Calculated properties

At the optB86b-vdW level, Au substituting for Al in CuAlTe2 (I-42d) (1 in 10) shows a calculated max. energy gap near E<sub>F</sub> of 1.016 eV and a calculated electronic gap between occupied and empty levels of 0.000 eV. As measured, undoped CuAlTe2 (I-42d) has a band gap of 2.06 eV (approximate).

At the DFT-HSE06 level, Nb incorporated on the vanadium sublattice (site 2 of 2) in YInV<sub>2</sub>O<sub>8</sub> (I-4m2) (substituted fraction x = 1/6) shows a calculated max. energy gap near E<sub>F</sub> of 4.248 eV and a calculated electronic gap between occupied and empty levels of 4.248 eV.

According to ωB97X, AgBO<sub>2</sub> (C2/m) has a calculated max. energy gap near E<sub>F</sub> of 8.341 eV and a calculated electronic gap between occupied and empty levels of 8.341 eV.

According to CAM-B3LYP, Ti substituting for Bi in SrBi2O6 (P-31m) (1 in 6) (remark: doubtful: the run may have ended in a false, metastable or unconverged electronic or spin state) has a calculated max. energy gap near E<sub>F</sub> of 3.145 eV and a calculated electronic gap between occupied and empty levels of 0.000 eV. In the lab, undoped SrBi2O6 (P-31m) shows an optical gap of 1.93 eV (diffuse reflectance).

According to SCAN+rVV10, S incorporated on the O sublattice (site 1 of 2) in CrO<sub>2</sub>F<sub>2</sub> (P2<sub>1</sub>/c) (substituted fraction x = 1/16) (remark: doubtful: a label or description may not fit the structure that was computed) has a calculated max. energy gap near E<sub>F</sub> of 1.473 eV and a calculated electronic gap between occupied and empty levels of 1.473 eV.

At the GW (G0W0 from r2SCAN) level, a neutral Te vacancy (site 2 of 2) in Zn4SSeTe2 (R3m) (32-atom cell) (remark: doubtful: the step to a band edge, which was taken from another method's bands, may not hold here) shows a calculated max. energy gap near E<sub>F</sub> of 1.270 eV and a calculated electronic gap between occupied and empty levels of 1.270 eV.

At the DFT-HSE06 level, Sb incorporated on the Zn sublattice (site 1 of 2) in ordered Cd<sub>0.25</sub>Zn<sub>0.75</sub>Se (P-4m2) (8.33% Sb doping) shows a calculated max. energy gap near E<sub>F</sub> of 0.811 eV and a calculated electronic gap between occupied and empty levels of 0.000 eV. When Cd0.25Zn0.75Se (alloy, F-43m) is measured, the band gap is 2.46 eV (film, 15 K, photoluminescence).

According to DFT-HSE06, Ba incorporated on the K sublattice in K<sub>2</sub>LiScCl<sub>6</sub> (I4/m) (substituted fraction x = 1/10) (remark: doubtful: the run may have ended in a false, metastable or unconverged electronic or spin state) has a calculated max. energy gap near E<sub>F</sub> of 5.207 eV, a calculated electronic gap between occupied and empty levels of 0.000 eV and a maximum atom-resolved spin moment of 0.185 Bohr magnetons.

At the N12-SX level, TiAgF6 (P-1) (remark: doubtful) shows a calculated max. energy gap near E<sub>F</sub> of 2.560 eV.

At the DFT-HSE06 level, PbHgZn<sub>2</sub>Te<sub>4</sub> (Pmm2) shows a calculated max. energy gap near E<sub>F</sub> of 1.243 eV and a calculated electronic gap between occupied and empty levels of 1.243 eV.

According to DFT-HSE06, a neutral missing F atom (next to 2 Mn) in MgMn<sub>2</sub>P<sub>2</sub>O<sub>8</sub>F<sub>2</sub> (P1) (30-atom simulation cell) has a calculated max. energy gap near E<sub>F</sub> of 2.207 eV, a calculated electronic gap between occupied and empty levels of 2.207 eV, a net μ<sub>spin</sub> per cell of 17 Bohr magnetons and a maximum atom-resolved spin moment of 4.281 Bohr magnetons.

At the DFT-HSE06 level, vanadium incorporated on the Ti sublattice in Cr<sub>2</sub>TiO<sub>4</sub> (C2/c) (substituted fraction x = 1/4) shows a calculated max. energy gap near E<sub>F</sub> of 2.668 eV, a calculated electronic gap between occupied and empty levels of 2.668 eV, a net μ<sub>spin</sub> per cell of 1 Bohr magnetons and a maximum atom-resolved spin moment of 3.161 Bohr magnetons.

According to DFT-PBEsol, neutral Na on the Ca site in NaCaLuH<sub>6</sub> (P-6) (54-atom simulation cell) has a calculated max. energy gap near E<sub>F</sub> of 3.047 eV and a calculated electronic gap between occupied and empty levels of 0.000 eV.

At the DD-RSH-CAM level, a neutral missing O atom in ZnInNO (Pca2<sub>1</sub>) (32-atom simulation cell) shows a calculated max. energy gap near E<sub>F</sub> of 2.086 eV and a calculated electronic gap between occupied and empty levels of 2.086 eV.

At the DFT-HSE06 level, Sb substituting for Sn in SrIn2SnO6 (R3) (1 in 4) shows a calculated max. energy gap near E<sub>F</sub> of 2.657 eV and a calculated electronic gap between occupied and empty levels of 0.000 eV.

At the HISS level, a freestanding sheet of ordered ZrSe<sub>1.5</sub>Te<sub>0.5</sub> shows a calculated max. energy gap near E<sub>F</sub> of 0.849 eV and a calculated electronic gap between occupied and empty levels of 0.849 eV.

According to DFT-PBEsol, Se incorporated on the S sublattice (site 3 of 3) in Cd<sub>3</sub>S<sub>2</sub>Te (Fdd2) (substituted fraction x = 1/8) has a calculated max. energy gap near E<sub>F</sub> of 0.661 eV and a calculated electronic gap between occupied and empty levels of 0.661 eV.

According to DFT (LDA), ordered Ga<sub>0.6</sub>Al<sub>0.4</sub>P<sub>0.4</sub>As<sub>0.6</sub> (C2) has a calculated max. energy gap near E<sub>F</sub> of 1.364 eV and a calculated electronic gap between occupied and empty levels of 1.364 eV.

According to N12-SX, Ta substituting for Nb in Ba4Nb2O9 (P63/m) (1 in 4) has a calculated max. energy gap near E<sub>F</sub> of 5.349 eV and a calculated electronic gap between occupied and empty levels of 5.349 eV.

According to DFT-HSE06, MgGa<sub>2</sub>SnO<sub>6</sub> (R3) has a calculated max. energy gap near E<sub>F</sub> of 4.256 eV and a calculated electronic gap between occupied and empty levels of 4.256 eV.

At the HSE06+D3(BJ) level, GaAl<sub>2</sub>P<sub>3</sub> (P3m1) shows a calculated max. energy gap near E<sub>F</sub> of 2.272 eV and a calculated electronic gap between occupied and empty levels of 2.272 eV.

According to DFT-HSE06, a substitutional Ga impurity at the Zn site (GaZn) in wurtzite-stannite ZnCu2GeS4 (Pmn21) (x_Ga = 25%) has a calculated max. energy gap near E<sub>F</sub> of 1.270 eV and a calculated electronic gap between occupied and empty levels of 0.000 eV. Experimentally, undoped ZnCu2GeS4 (orthorhombic, Pmn21) has a band gap of 2.04 eV.

At the DFT-HSE06 level, Lu incorporated on the Ca sublattice in cubic CaSiO<sub>3</sub> perovskite (Pm-3m) (substituted fraction x = 1/8) shows a calculated max. energy gap near E<sub>F</sub> of 5.469 eV and a calculated electronic gap between occupied and empty levels of 0.000 eV.

According to HISS, SiO<sub>2</sub> (C2/m) has a calculated max. energy gap near E<sub>F</sub> of 8.296 eV and a calculated electronic gap between occupied and empty levels of 8.296 eV. When SiO2 (phase not stated) is measured, the band gap is 8.8 eV (approximate value).

According to HISS, As incorporated on the O sublattice in LaYO<sub>3</sub> (P-6m2) (substituted fraction x = 1/18) has a calculated max. energy gap near E<sub>F</sub> of 1.982 eV, a calculated electronic gap between occupied and empty levels of 1.982 eV, a net μ<sub>spin</sub> per cell of 1 Bohr magnetons and a maximum atom-resolved spin moment of 0.525 Bohr magnetons.

At the DFT-HSE06 level, a neutral missing Sc atom in ScIn<sub>2</sub>N<sub>3</sub> (Immm) (30-atom simulation cell) shows a calculated max. energy gap near E<sub>F</sub> of 1.438 eV, a calculated electronic gap between occupied and empty levels of 0.000 eV, a net μ<sub>spin</sub> per cell of 3 Bohr magnetons and a maximum atom-resolved spin moment of 0.333 Bohr magnetons.

According to PBE0, chalcopyrite CdSiAs<sub>2</sub> has a calculated max. energy gap near E<sub>F</sub> of 1.985 eV and a calculated electronic gap between occupied and empty levels of 1.985 eV. In experiments on CdSiAs2 (I-42d), the band gap is 1.51 eV (chalcopyrite).

According to DFT-HSE06, a neutral P vacancy (site 1 of 3) in Ga8P3As5 (Cm) (32-atom cell) has a calculated max. energy gap near E<sub>F</sub> of 0.254 eV and a calculated electronic gap between occupied and empty levels of 0.000 eV.

At the DFT (LDA) level, Se incorporated on the S sublattice in K<sub>2</sub>Cd<sub>2</sub>STe<sub>2</sub> (C2/m) (substituted fraction x = 1/4) shows a calculated max. energy gap near E<sub>F</sub> of 1.258 eV and a calculated electronic gap between occupied and empty levels of 1.258 eV.

At the r2SCAN+rVV10 level, hexagonal perovskite Ba<sub>5</sub>Ta<sub>4</sub>O<sub>15</sub> shows a calculated max. energy gap near E<sub>F</sub> of 3.618 eV and a calculated electronic gap between occupied and empty levels of 3.618 eV. As measured, Ba5Ta4O15 (P-3m1) has a band gap of 4.5 eV (powder, diffuse reflectance).

At the DFT-HSE06 level, Ag substituting for Mg in MgLa2GeO6 (R-3) (1 in 4) shows a calculated max. energy gap near E<sub>F</sub> of 3.641 eV, a calculated electronic gap between occupied and empty levels of 1.280 eV, a net μ<sub>spin</sub> per cell of 1 Bohr magnetons and a maximum atom-resolved spin moment of 0.525 Bohr magnetons.

At the r2SCAN+D3(BJ)-ATM level, a neutral missing S atom (site 3 of 3) in Cd<sub>6</sub>S<sub>5</sub>Se (R3) (24-atom simulation cell) shows a calculated max. energy gap near E<sub>F</sub> of 1.843 eV and a calculated electronic gap between occupied and empty levels of 1.843 eV.